Calculated properties

As₂Te₃ (space group No. 12), two-dimensional structure, 1-layer-thick film; PBE0@PBE; ionization energy 5.33 eV
(1 1 0) chalcopyrite-type ZnGeP₂ surface, thickness t = 3.9 Å; PBEsol (remark: doubtful: it includes the strain energy of another functional's geometry); surface energy 0.70 J/m2
Sb2SSeTe, sheet; PBEsol; lattice constant a 4.035 Å; lattice constant b 6.984 Å; height between the outermost atoms 7.275 Å
YLaGeI₂ (space group No. 160), two-dimensional structure, 2 layers thick; PBE+D3(BJ); mean distance to the nearest neighbour 3.058 Å; height between the outermost atoms 17.91 Å; mean spacing of the layers 10.60 Å
1T-PtTe₂; PBE; density of states within about 0.2 eV of the Fermi level 0.386 states/eV per atom
(1 0 0) Mg₃SSeTe surface (space group No. 44), thickness t = 4.3 Å; HSE06 (remark: doubtful: the cells may differ in a second way, such as a distortion that only some of them made, so their differences needn't come from the stated change); ionization energy 6.05 eV
(112̄0) AlTiO₃ surface (space group No. 161), thickness t = 5.0 Å; PBEsol; calculated band gap 0.00 eV
HfSnS4 (space group Pc), (010) surface, 18.9 Å film; AM05; ionization energy 5.86 eV
(1 1 0) beta-Lu₂Si₂O₇ surface, thickness t = 10.7 Å; PBE; calculated smallest direct gap 4.013 eV; vs observed: bulk Lu2Si2O7 (C2/m): optical gap = 7.15 eV (10 K, exciton peak in synchrotron VUV luminescence excitation)
ordered Ge₀.₃₇₅Si₀.₆₂₅ (space group No. 6), neutral germanium vacancy (site 1 of 3), 32-atom host supercell; PBEsol (remark: doubtful); net spin moment of the cell 0.321 μB; largest spin moment on one atom 0.044 μB
(112̄0) ordered CdBeS₁.₅Te₀.₅ surface (space group No. 156), thickness t = 5.9 Å; MACE-MPA-0 (machine-learned potential); surface energy 0.05 J/m2
(1 1 0) CuAu I surface, thickness t = 4.0 Å; LDA; calculated band gap 0.00 eV